* WMoS$_2$Se$_2$ [Pm]: LDA (remark: doubtful) effective mass of electrons 0.53 m_0
* Hf3GeO8 [Pmm2], at 6 GPa: PBEsol calculated E$_g$^dir 2.246 eV
* CrFeHgZn [P4mm], at p = 6 GPa: RPBE (remark: not the ground state; doubtful: it relaxed to a cell whose proportions differ from the given one's by over 8%) electronic density of states near the Fermi level (within about 0.2 eV) 0.644 states/eV per atom, mean Fermi speed 2.884 10⁵ m/s, spin polarisation near the Fermi level -38.89 %, largest atomic spin magnetic moment 3.356 μB
* ScGaAl2O6 [R3]: GW (G0W0 from PBE) calculated band-gap energy 6.23 eV
* TiVW$_2$N$_2$ [C222$_1$]: LDA (remark: doubtful: it includes the strain energy of another functional's geometry) ΔE$_f$ -0.91 eV per atom
* NiCu$_2$ [I4/mmm]: r²SCAN volume per atom 11.0 Å³ per atom
* Mn$_2$Fe$_3$ [Fmmm], -1.2% axial strain in the [010] direction: MEAM (force field) elastic strain energy 1.006 meV per atom, longitudinal stress in uniaxial tension (+) or compression (−) -2.237 GPa
* InCuAl$_2$O$_4$ [P-6m2]: MACE-MPA-0 (machine-learned potential) bulk modulus B$_0$ 144 GPa
* Fe$_2$ZrSi$_2$ [I4/mmm], under biaxial strain of -2.4% in the (001) plane: r²SCAN electronic density of states near the Fermi level (within about 0.2 eV) 0.933 states/eV per atom
* Nb$_2$Ir$_3$Co$_3$ [P-4m2]: MACE-MPA-0 (machine-learned potential) volume per atom 13.8 Å³ per atom
* ZnZrO$_3$ [Pm-3m], at p = 6 GPa: PBEsol length of lattice vector a 4.029 angstrom, density 5.196 g cm⁻³, mean nearest-neighbor separation 2.181 angstrom, average distance from the Zn site to its 12 nearest neighbors 2.849 angstrom
* MnFe$_2$Ni$_2$ [I4mm], +1% axial strain in the [001] direction: PBE ⟨ε$_⊥$⟩ -0.343 %
* AlB$_5$As$_6$ [Pm]: rev-vdW-DF2 harmonic mean of the directional hole effective masses 0.275 m_0
* CdZn3Se4 [Amm2]: PBEsol calculated E$_g$^dir 0.997 eV; vs expt.: CdZn3Se4 (alloy, F-43m): band gap 2.46 eV (film, 15 K, photoluminescence)
* Ti$_4$C$_3$N [Pm-3m]: PBEsol bulk modulus B$_0$ 276 GPa
* PtAl$_2$ [I4/mmm]: PBE density 8.989 g cm⁻³, mean nearest-neighbor separation 2.600 angstrom, length of lattice vector a 3.412 angstrom, unit-cell parameter c 7.904 angstrom, average distance from the Pt site to its 10 nearest neighbors 2.720 angstrom; vs expt.: PtAl2 (Fm-3m): density 7.963 g/cm³ (X-ray)
* Hf$_2$TiO$_6$ [Immm]: SevenNet-l3i5 (machine-learned potential) volume per atom 10.4 Å³ per atom
* Ni3Sn2Bi2 [Cm]: r²SCAN (remark: doubtful: it includes the strain energy of another functional's geometry) ΔE$_f$ -0.04 eV per atom
* RbPt$_2$S$_3$ [R-3m]: HSE06@PBE calculated band-gap energy 2.17 eV
* TaNbAsP [Imm2], under biaxial strain of -0.5% in the (100) plane: LDA (remark: doubtful: the k-mesh, or the interpolation on it, may be too coarse) electronic density of states near the Fermi level (within about 0.2 eV) 0.141 states/eV per atom
* InGa$_3$Al$_2$P$_6$ [Cm], under biaxial strain of +1.6% in the (100) plane: PBE calculated E$_g$^dir 1.210 eV
* FeMoPBi [P3m1], strained +2.25% in shear between [0001] and [1-100]: PBEsol magnetic moment 0.34 μB per atom
* RuCo$_3$Si$_8$ [C2/m], at p = 5 GPa: GFN1-xTB (tight binding) volume per atom 14.0 Å³ per atom
* CoNi2Si6 [P-3m1]: MACE-MPA-0 (machine-learned potential) volume per atom 13.3 Å³ per atom
* In$_2$O$_3$ [Pbcn], under biaxial strain of +0.5% in the (001) plane: PBE elastic strain energy 0.427 meV per atom, average in-plane stress (σ$_{xx}$ + σ$_{yy}$)/2 (tensile > 0) 1.312 GPa
* Fe$_3$SO$_6$ [R3], at p = 15 GPa: PBEsol electronic density of states near the Fermi level (within about 0.2 eV) 0.836 states/eV per atom, spin polarisation near the Fermi level -36.16 %, largest atomic spin magnetic moment 3.401 μB
* ordered In$_{0.75}$Ga$_{0.25}$P [P-4m2], under biaxial strain of +0.8% in the (001) plane: HSE06@PBE calculated band-gap energy 1.24 eV; vs expt.: In0.75Ga0.25P (P63mc): band gap 1.6 eV (nanostructure, 10 K, photoluminescence assigned to band-to-band emission)
* PdBrCl [Cc], -1% uniaxial strain along [100]: optB88-vdW calculated band-gap energy 0.59 eV
* CrV$_4$TaO$_{12}$ [Cmmm]: PET-OMat-S (machine-learned potential) arithmetic mean of the Voigt and Reuss shear moduli 103.3 GPa, E$_{VRH}$ 267.3 GPa, Poisson's ratio (Hill) 0.294, longitudinal sound velocity v$_l$ (polycrystalline) 8.068 km/s, transverse elastic wave velocity in the polycrystal 4.356 km/s, θ$_D$^el 657.8 K
* rutile FeF$_2$, fixed CoF$_2$ cell: PBE largest atomic spin magnetic moment 3.582 μB; vs expt.: unstrained FeF2 (rutile, P42/mnm): ordered moment 4.05 μB (powder, for Fe, neutron diffraction)
* Ca$_4$GeN$_4$ [P2$_1$/c], under biaxial strain of -1.5% in the (010) plane: PBEsol harmonic mean of the directional hole effective masses 1.198 m_0, elastic strain energy 4.284 meV per atom, average in-plane stress (σ$_{xx}$ + σ$_{yy}$)/2 (tensile > 0) -3.112 GPa
* high-temperature clinoenstatite (MgSiO$_3$) [C2/c], under biaxial strain of -3% in the (001) plane: r²SCAN length of lattice vector a 9.764 angstrom, b-axis lattice constant 8.440 angstrom, unit-cell parameter c 5.353 angstrom, density 3.229 g cm⁻³, mean nearest-neighbor separation 1.682 angstrom, minimum first-shell coordination distance d$_{min}$ of Mg 1.962 angstrom; vs expt.: unstrained MgSiO3 (enstatite, Pbca): density 3.194 g/cm³ (at STP)